Computed values

## (100)-oriented Sr<sub>3</sub>AgZn surface in P2<sub>1</sub>/m, No. 11
PBEsol results
work function: 2.68 eV

## KAs in P2<sub>1</sub>2<sub>1</sub>2<sub>1</sub>, No. 19
r2SCAN results
volume: 31.4 Å³/atom
observed: volume 31.13 Å³/atom (293 K, diffraction)